Q: What does LDA give for the (010) facet of orthorhombic VMnB$_{2}$ (vanadium manganese boride) (No. 38) (film thickness 4.5 Å) (remark: doubtful)?
A: The E$_{vac}$ − E$_{F}$ is 4.62 eV.

Task: estimate the r²SCAN result for Bi2SSeTe (R3m).
Answer: calculated VBM–CBM gap 0.38 eV

Q: What does HSE06@PBE give for the (100) surface of LaSi2NbO8 (I-4m2) (10.3 Å film)?
A: The ionization potential is 8.11 eV.

When CdS (P63mc) is measured, the electron affinity is 4.5 eV.
Task: estimate the GGA-PBEsol result for wurtzite cadmium(II) sulfide (10$\bar{1}$0) (No. 186) (film thickness 3.6 Å).
Answer: CBM depth below vacuum 3.77 eV

Q: What does r²SCAN give for a (10$\bar{1}$0) slab of MnPdGe (manganese palladium germanide) (thickness ≈ 10 Å, Hf substituted for the outermost Pd)?
A: The calculated VBM–CBM gap is 0.00 eV.

Measurements on bulk CaSe (Fm-3m) find a smallest direct gap of 4.9 eV (at an unstated temperature).
Task: estimate the HSE06@PBE result for NaCl-type calcium selenide (001) (film thickness 5.9 Å).
Answer: calculated direct gap E$_{g}$,dir 3.575 eV

In experiments on ZnO (P63mc), the volume is 11.90 Å³/atom (293 K, diffraction).
Task: estimate the GGA-PBEsol result for B3 zinc(II) oxide.
Answer: cell volume per atom 11.8 Å³/atom

Task: estimate the r²SCAN result for the (110) facet of cubic RuCuAl intermetallic (No. 216) (film thickness 6.0 Å).
Answer: E$_{vac}$ − E$_{F}$ 4.54 eV

Q: What does MACE-MPA-0 (machine-learned potential) give for the (110) facet of orthorhombic TiCoCu$_{2}$ intermetallic (No. 47) (film thickness 8.7 Å)?
A: The specific surface energy is 1.43 J/m².

Task: estimate the HSE06@PBE result for a freestanding sheet of rhombohedral PbCdTe$_{2}$ (lead cadmium telluride) (No. 160) (1-layer).
Answer: ionization potential 5.96 eV

Task: estimate the GGA-PBE result for a (010) slab of ordered Ta$_{0.25}$Nb$_{0.75}$Ru (approximately 12 Å thick, indexed in the unit cell of the ordered structure).
Answer: density of states within about 0.2 eV of the Fermi energy 0.871 states/eV per atom

Task: estimate the LDA result for neutral antisite tellurium on the bismuth sublattice in a sheet of BiSbTe$_{3}$ (20-atom host supercell) (remark: doubtful).
Answer: E$_{vac}$ − E$_{F}$ 5.02 eV